* corundum-type In$_2$S$_3$, (0001) surface, 11.6 Å thick: WC E$_{vac}$ − E$_{VBM}$ 6.7 eV
* TaWTe4 (Cm), sheet, 1 layer: r²SCAN (remark: doubtful: it includes the strain energy of another functional's geometry) ΔH$_f$ -0.2 eV per atom
* Ge2 Pd3 Pt1 Si2 (Cmc2$_1$): GGA-PBEsol mean atomic volume 15 A^3/atom
* S1 Zn1 (R3m), Ga substitutional on Zn (Ga$_{\mathrm{Zn}}$) (site 3 of 4), 1 in every 16 substituted: GGA-PBEsol substitution energy 1.6 eV
* Co1 Ni1 W2 (Pmmm): GGA-PBE ΔH$_f$ 0.0 eV per atom
* Ho1 Sb2 Sc1 (R$\bar{3}$m): MACE-MPA-0 (machine-learned potential) (remark: without LO-TO splitting) top zone-centre optical mode 214 cm⁻¹
* C10 Ge1 Si8 Sn1 (P1): PET-MAD-S 1.6 (machine-learned potential) mean atomic volume 11 A^3/atom
* SnGe3S2Se2 (Pm), sheet, 2 layers: LDA (remark: doubtful) E$_{vac}$ − E$_{VBM}$ 5.1 eV
* beta-FeB (Pnma), neutral vacancy on the Fe sublattice (V$_{\mathrm{Fe}}$), Fe-rich environment, 32 atoms per supercell: GGA-PBE defect formation energy 1.6 eV
* Ge1 O4 Si1 (I$\bar{4}$), Al substitutional on Si (Al$_{\mathrm{Si}}$), +2.25% biaxial strain in the (001) plane, 1/4 doping: HSE06 theoretical widest gap in the density of states around E$_F$ 5.485 eV, theoretical energy gap between occupied and unoccupied states 0.000 eV, net μ$_{spin}$ per cell 1 Bohr magnetons, largest atomic spin magnetic moment 0.206 Bohr magnetons
* Al1 C2 Nb4 Ti1 (P$\bar{6}$m2), (11$\bar{2}$0) surface, 4.6 Å thick: PET-OMAD-S (machine-learned potential) surface energy 2.6 J/m^2
* SnGeSb2Te5 (Cm), (010) surface, 6.2 Å film: r²SCAN E$_{vac}$ − E$_{VBM}$ 4.6 eV
* As2 Au2 Sr1 (P4/nmm): GGA-PBEsol unit-cell edge length a 4.515 Å, cell parameter along the c axis 10.62 Å, density 9.691 g/cm³, mean nearest-neighbour (NN) spacing 2.748 Å, shortest interatomic distance d$_{min}$ 2.508 Å
* Ag4 Cs1 I6 Rb1 (Amm2): PET-OMAD-S (machine-learned potential) mean atomic volume 38 A^3/atom
* InGaSeTe (R3m), sheet, 3 layers: GGA-PBEsol hole effective mass (harmonic mean over directions) 1.790 m_e
* Al1 As3 In2 (I$\bar{4}$m2), (100) surface, 4.2 Å thick: optB88-vdW theoretical energy gap 1.6 eV
* MgO (Fm-3m): GGA-PBE mean atomic volume 10 A^3/atom [measured: volume 9.35 Å³/atom (300 K, diffraction)]
* Ge1 Pd1 Pt1 Si1 (P2$_1$/m): GGA-PBE unit-cell edge length a 5.744 Å, b-axis lattice constant 3.613 Å, cell parameter along the c axis 6.173 Å, lattice angle β of the conventional cell 90.35 deg
* La1 Nb1 O8 Si2 (I$\bar{4}$m2), In substitutional on Si (In$_{\mathrm{Si}}$) (site 2 of 2), 1 in every 6 substituted: PET-OMat-S (machine-learned potential) substitution energy 6.4 eV
* Hf1 Si2 Ti1 (P2$_1$/m), Nb substitutional on Hf (Nb$_{\mathrm{Hf}}$), 1 in every 8 substituted: revPBE (remark: doubtful: it includes the strain energy of another functional's geometry) substitution energy 0.4 eV
* BiTeCl (P63mc), sheet, 4 layers: PBE+D3 cleaving energy 0.4 J/m^2
* Eu1 Se4 Y2 (I$\bar{4}$2d), Cd substitutional on Y (Cd$_{\mathrm{Y}}$), 1 in every 8 substituted: GGA-PBE unit-cell edge length a 8.880 Å, cell parameter along the c axis 8.783 Å, mean dopant–neighbour distance over the 8 closest atoms 3.114 Å, ΔV$_{atom}$/V$_{atom}$ 0.643 %
* CaHF (F-43m), (110) surface, 7.6 Å film: GGA-PBEsol surface energy 0.6 J/m^2
* MgCd4Se5 (Cm), neutral Se vacancy (site 1 of 5), 30-atom cell, from the pure elements: PET-OMat-S+D3(BJ) (machine-learned potential) defect formation energy 2.9 eV
* moncheite (PtTe$_2$): AM05 (remark: doubtful) average Fermi velocity 5.433 10⁵ m/s
* orthorhombic NiGe (Pnma), (001) surface, 11.5 Å film: GGA-PBE workfunction 4.3 eV
* Mg2 O3 Zn1 (P$\bar{3}$m1): HSE06@PBE theoretical widest gap in the density of states around E$_F$ 4.703 eV, theoretical energy gap between occupied and unoccupied states 4.703 eV
* As2 Ga3 P1 (I$\bar{4}$m2), (100) surface, 6.0 Å thick: r²SCAN+rVV10 theoretical energy gap 0.5 eV
* CuPt-ordered Ga$_2$PAs, (11$\bar{2}$0) surface, 6.0 Å thick: HSE06@PBE theoretical energy gap 1.0 eV [measured: bulk Ga2PAs (alloy, F-43m): band gap 2.0 eV (300 K)]
* Hg8 S3 Se1 Te4 (P3m1): Stillinger-Weber (force field) mean atomic volume 29 A^3/atom
* Li4RhH4 (I4/m), Ir substituting for Rh, 1 in 4: r²SCAN (remark: doubtful: it includes the strain energy of another functional's geometry) substitution energy -0.1 eV
* Nb1 S6 W2, neutral antisite S on the W sublattice (S$_{\mathrm{W}}$) (site 1 of 2) in a sheet, 27-atom simulation cell: GGA-PBEsol density of states within about 0.4 eV of the Fermi energy 0.425 states/eV per atom